[r2SCAN meta-GGA] CdSb (cadmium monoantimonide) (P4/mmm): volume per atom = 28 Å³/atom; vs observed: CdSb (Pbca): volume = 28.46 Å³/atom (diffraction)
[PET-OMat-S (machine-learned potential)] ThGa₂ (P6/mmm), (0001) biaxial strain, ε = +1.5%: volume per atom = 23 Å³/atom; vs observed: unstrained ThGa2 (P6/mmm): volume = 22.17 Å³/atom (diffraction)
[LAK] Zr₅Bi₃As (P6₃/mcm): volume per atom = 24 Å³/atom
[DFT (PBEsol)] BaMoSe₄ (I4₁/a): volume per atom = 31 Å³/atom
[SevenNet-l3i5 (machine-learned potential)] CdInAlO₄ (R3m): volume per atom = 13 Å³/atom
[AM05] titanium(IV) oxide(B), +2.4% strain applied along the [001] axis: volume per atom = 12 Å³/atom; vs observed: unstrained TiO2 (P42/mnm): volume = 10.39 Å³/atom (300 K, diffraction)
[DFT (PBEsol)] CuAs2O4 (P42/mbc): volume per atom = 15 Å³/atom; vs observed: volume = 14.69 Å³/atom (diffraction)
[PBE+D3(BJ)] TaW2MoSe8 (P3m1), -2.4% biaxial strain in the (0001) plane: volume per atom = 19 Å³/atom
[GFN1-xTB (tight binding)] Ti₂CN (P4/mmm), +1.6% strain applied along the [100] axis: volume per atom = 10 Å³/atom
[DFT (PBEsol)] TiRuIrAl (P4mm), external pressure of 6 GPa: volume per atom = 14 Å³/atom
[EAM (force field)] L12 Au3Ni (Pm-3m): volume per atom = 16 Å³/atom
[PBE+D2] FeAl (Pm-3m), at 5 GPa: volume per atom = 11 Å³/atom; vs observed: FeAl (Pm-3m) at ambient pressure: volume = 12.32 Å³/atom (diffraction)
[DFT (PBE)] Pb₂CuTeO₆ (Fm-3m): volume per atom = 14 Å³/atom
[DFT (PBEsol)] CuPt-ordered In2PAs (R3m): volume per atom = 27 Å³/atom
[PET-OMat-S (machine-learned potential)] BaSrZrSnO₆ (F-43m): volume per atom = 15 Å³/atom
[DFT (PBEsol)] In2GaSb3 (P3m1): volume per atom = 33 Å³/atom